DFT results

We ran DFT (r2SCAN) on Cd4MgS4Se (Imm2) and found that its mean atomic volume is 25.5 Å^3/atom.
We ran CHGNet 0.3.0 (machine-learned potential) on monoclinic NbCeO4 and found that its mean atomic volume is 13.7 Å^3/atom. Experiment gives it a volume of 13.54 Å³/atom (100 K, diffraction).
When Cu2KRb3Sb2 (Pm) (-1.2% uniaxial deformation along [100]) is calculated with DFT (r2SCAN), the mean atomic volume is 35.3 Å^3/atom.
When Ir4LaCaAs4 (P4/mmm) (biaxially strained by +1.5% in the (001) plane) is calculated with DFT (r2SCAN), the mean atomic volume is 19.6 Å^3/atom.
When InAgTi6 (Pm-3) (at p = 1.5 GPa) is calculated with r2SCAN+SOC, the mean atomic volume is 17.1 Å^3/atom.
When B4P3As (P3m1) is calculated with DFT-PBEsol, the mean atomic volume is 12.1 Å^3/atom.
We ran SOGGA on HfN (P-62m) (-1.5% biaxial strain in the (0001) plane) and found that its mean atomic volume is 12.1 Å^3/atom. Experiment gives unstrained HfN (Fm-3m) a volume of 11.53 Å³/atom (diffraction).
When SnAgSb (P3m1) (biaxially strained by +0.5% in the (0001) plane) is calculated with vdW-DF-C09 (remark: doubtful: it relaxed to a cell whose proportions differ from the given one's by over 8%), the mean atomic volume is 25.0 Å^3/atom.
When CdRb2GeTe4 (I-42m) is calculated with PET-OMAD-S (machine-learned potential), the mean atomic volume is 34.2 Å^3/atom.
When Sc3GeN (Pm-3m) (at p = 12 GPa) is calculated with hybrid DFT (HSE06), the mean atomic volume is 15.1 Å^3/atom.
We ran SevenNet-l3i5 (machine-learned potential) on Ga6InP3As4 (R3m) and found that its mean atomic volume is 23.3 Å^3/atom.
When Pb7SiC4 (P3m1) is calculated with DFT-PBEsol, the mean atomic volume is 23.6 Å^3/atom.